[BLYP] double perovskite Ba2MgO6W (Fm-3m, No. 225): εs = 27.6 [experiment: static permittivity = 20 (perovskite, ceramic, microwave frequency)]
[HSEsol] Ag2MoO4 (Fd-3m): εs = 10.5 [experiment: static permittivity = 8.08 (ceramic, microwave, sintered at 450 C)]
[PBE] sellaite (F2Mg): εs = 5.6 [experiment: static permittivity = 5.5]
[LDA] beta-GaS: εs = 8.9 [experiment: static permittivity = 8.63 (average over crystal directions)]
[PBE+D3] zincochromite (Cr2O4Zn): εs = 11.2
[PBE] orthorhombic perovskite O3ScSm: εs = 27.6 [experiment: static permittivity = 18 (perovskite, single crystal)]
[r2SCAN0] sanbornite (BaO5Si2): εs = 7.4 [experiment: static permittivity = 6.7 (polycrystal, 92% dense, Hakki-Coleman resonator)]
[PBEsol] zinc blende BP (F-43m, No. 216): εs = 9.4 [experiment: static permittivity = 11 (zincblende, 300 K)]
[r²SCAN] KTP-type O5PTiTl: εs = 24.7
[PBE] delafossite AlCuO2 (R-3m, No. 166): εs = 9.7 [experiment: static permittivity = 5.5 (single crystal, along c, polarized infrared reflectance)]
[PBE+D3] siderite (CFeO3) (R-3c, No. 167) (remark: D3 may have made this false): εs = 13.7 [experiment: static permittivity = 7 (siderite, mineral, radio to microwave frequency)]
[revPBE+D3] cristobalite-type BPO4 (I-4): εs = 5.0
[r2SCAN+rVV10] scheelite-type CaMoO4: εs = 10.8 [experiment: static permittivity = 10.79]
[PBEsol+U] rock salt CoO (Fm-3m, No. 225) (remark: on the crystal relaxed again in that): εs = 14.6 [experiment: static permittivity = 12.9 (single crystal, 298 K, dielectric measurement)]
[r2SCAN+D3] Na2O7W2 (Cmce, No. 64): εs = 8.5 [experiment: static permittivity = 8.1 (ceramic, microwave frequency)]
[RPBE] c-BN: εs = 7.1 [experiment: static permittivity = 7.1 (300 K, infrared reflectivity)]
[PBE0] K2Mo2O7 (P-1, No. 2): εs = 11.2 [experiment: static permittivity = 9.8 (ceramic, 298 K, microwave frequency, 94.1% dense, cold sintered at 120 C)]
[HSE06+D3] Ba2Ge2O8Ti (Cmm2, No. 35): εs = 20.8
[PBE] BaO9Ti4 (Pmmn, No. 59): εs = 68.0 [experiment: static permittivity = 38 (ceramic, at 4.0 GHz)]
[PBE+D3] 1:2 ordered perovskite Ba3MgNb2O9: εs = 42.9 [experiment: static permittivity = 32 (microwave measurement)]
[HSE06] wolframite-type MnMoO4: εs = 17.3 [experiment: MnMoO4 (C2/m): static permittivity = 9.32 (polycrystal, 97% dense, microwave dielectric measurement)]
[HSE06] CdO (Fm-3m): εs = 18.6 [experiment: static permittivity = 21.9 (cubic)]
[r2SCAN0] CaO5Te2 (P21/c, No. 14): εs = 11.8 [experiment: CaO5Te2 (phase not stated): static permittivity = 19.3 (ceramic, at 10 GHz)]
[revPBE+D3] Ba3MgO9Ta2 (P-3m1, No. 164): εs = 30.5 [experiment: static permittivity = 24.2 (ceramic, at microwave frequency)]